First-principles data

According to PET-OMAD-S (machine-learned potential), TiTaC₂ (No. 123) has a bulk modulus B of 271 GPa.
When BP (zinc blende, F-43m) is measured, the bulk modulus is 173 GPa (elastic measurements). According to GGA-PBE, wurtzite boron monophosphide has a bulk modulus B of 162 GPa.